Computed values

We ran EAM (force field) on B2 W0.5Mo0.5 (under uniaxial strain of -3% in the [111] direction) and found that its volume is 15.7 Å³ per atom.
When Cs2SnI6 (Fm-3m) (under biaxial strain of +1.5% in the (001) plane) is calculated with DFT-r2SCAN (remark: without LO-TO splitting), the highest zone-center phonon frequency is 161 cm⁻¹.
We ran DFT-PBE on Sc5InN6 (Cmmm) (+4.5% [100]/[001] shear strain) (remark: doubtful: the gap is so narrow that the bands may be inverted) and found that its mean electron effective mass is 0.27 electron masses.
When unstrained SiO2 (P42/mnm) is measured, the optical gap is 8.75 eV (single crystal, 290 K, optical absorption threshold). When high tridymite (SiO2) (under biaxial strain of -1.6% in the (10-10) plane) is calculated with HSE06@PBE, the theoretical smallest direct gap is 7.193 eV.
When Ag3Zn3Ge2 (Pmm2) is calculated with PET-OMat-S (machine-learned potential), the bulk modulus is 74 GPa.
When BiI (C2/m) is measured, the volume is 39.78 Å³/atom (diffraction). We ran PBE+D3(BJ) on β-BiI and found that its volume is 39.4 Å³ per atom.
We ran rev-vdW-DF2 on WS3 (P6/mmm) (remark: doubtful: it includes the strain energy of another functional's geometry) and found that its energy relative to the P4/nmm structure is 22.07 meV/atom.
When CaF2-type CoSi2 (under uniaxial strain of -3% in the [110] direction) is calculated with DFT (LDA), the lowest optical phonon at the zone centre (negative if imaginary) is 336.4 cm⁻¹.
In the lab, Sb (R-3m) shows a volume of 29.96 Å³/atom (4 K, diffraction). When rhombohedral Sb (R-3m) is calculated with DFT-PBE, the volume is 32.1 Å³ per atom.
When W4N3 (I4/mmm) (P = 4 GPa) is calculated with revTPSS, the density of states within about 0.2 eV of the Fermi level is 0.715 states/eV per atom.
We ran DFT-HSE06 on Mg3VO4 (Pm-3m) and found that its net magnetic moment is 0.00 μB per atom.
When MoSSe (P-6m2) is calculated with GLLB-SC, the mean electron effective mass is 0.58 electron masses.
When NaNO2 (Imm2) is measured, the optical gap is 3.14 eV (293 K). We ran HSE06@PBE on NaNO2 (Imm2) and found that its theoretical band gap is 4.43 eV.
We ran DFT-r2SCAN on RhAl3 (P4/mmm) and found that its volume is 14.9 Å³ per atom.
Experiment gives HgS (P3221) a band gap of 2.0 eV. We ran GW (G₀W₀@PBE) on cinnabar (HgS) (P3221) and found that its theoretical smallest direct gap is 2.014 eV.
We ran DFT-PBEsol on CaCoNiP2 (I-4m2) (under uniaxial strain of +1.2% in the [001] direction) and found that its mean transverse strain is -0.295 %.
We ran DFT-PBE on Hf3Zr2TiN6 (C2/m) (under uniaxial strain of +1.2% in the [001] direction) and found that its density of states within about 0.4 eV of the Fermi level is 0.332 states/eV per atom.
When Sr2RuNbO6 (I4/m) (uniaxially strained by -3% along [110], zero transverse strain) is calculated with DFT-PBE, the density of states within about 0.2 eV of the Fermi level is 0.308 states/eV per atom, the spin polarisation near the Fermi level is -81.98 % and the largest spin moment on one atom is 0.791 μB.
When a 2D sheet of PbFI (in-plane ε_xx = ε_yy = +1.5%) is calculated with vdW-DF-cx, the energy relative to the unstrained cell is 2.400 meV/atom and the mean in-plane stress, positive in tension is 0.828 N/m.
When Mg7La (P4/mmm) (under biaxial strain of -1% in the (001) plane) is calculated with DFT-PBEsol, the lattice constant a is 4.920 Å, the lattice constant c is 8.057 Å, the density is 2.631 g/cm³, the mean distance to the nearest neighbour is 3.134 Å, the shortest distance from La to its first shell of neighbours is 3.278 Å and the longest distance from La to its first shell of neighbours is 3.479 Å.
When Ti2Nb3Mo3 (Pmm2) is calculated with r2SCAN+rVV10, the density of states within about 0.2 eV of the Fermi level is 1.175 states/eV per atom.
We ran DFT-PBEsol on Pd3TeO6 (R3) and found that its density is 7.394 g/cm³, its mean distance to the nearest neighbour is 2.043 Å, its lattice constant a is 5.285 Å, its lattice constant c is 15.12 Å and its mean distance from the Pd site to its 6 nearest neighbours is 2.142 Å.
We ran MACE-MPA-0 (machine-learned potential) on PbAl2ZrO6 (P4/mmm) and found that its elastic constant C44 is 125.1 GPa, its Poisson's ratio (Hill average) is 0.233, its longitudinal speed of sound in a polycrystal is 6.725 km/s, its transverse speed of sound in a polycrystal is 3.969 km/s and its elastic Debye temperature is 596.9 K.
We ran EAM (force field) on Fe7Pt (Cmmm) (remark: without LO-TO splitting) and found that its highest zone-center phonon frequency is 317 cm⁻¹.
When K2TeI6 (Fm-3m) is calculated with MACE-MPA-0 (machine-learned potential), the formation energy is -0.90 eV per atom.
We ran SevenNet-0 (machine-learned potential) on ordered Sr0.5Ca0.5NbO3 (I-42m) and found that its formation energy is -2.76 eV per atom.
When Cd3S2Se (P3m1) (under biaxial strain of +1.5% in the (0001) plane) is calculated with PET-OMAD-S (machine-learned potential), the energy relative to the unstrained cell is 3.366 meV/atom and the mean in-plane stress, positive in tension is 1.341 GPa.
When ZnSn5O6 (Cm) (P = 10 GPa) is calculated with PBE+D3(BJ), the volume is 14.4 Å³ per atom.
When CrTaO4 (Cmmm) (-3% biaxial strain in the (001) plane) is calculated with MACE-MPA-0 (machine-learned potential), the lowest optical phonon at the zone centre (negative if imaginary) is 44.69 cm⁻¹.
When YScAl2N4 (Pmm2) is calculated with LAK, the hole mass (harmonic mean over directions) is 0.441 m_e.
We ran DFT-r2SCAN on Be12Pt (I4/mmm) (+0.75% uniaxial strain along [001]) and found that its density of states within about 0.4 eV of the Fermi level is 0.141 states/eV per atom, its energy relative to the unstrained cell is 0.508 meV/atom and its uniaxial stress, positive in tension is 2.399 GPa.
When CSi7 (Cm) is calculated with GFN1-xTB (tight binding), the density of states within about 0.2 eV of the Fermi level is 0.037 states/eV per atom.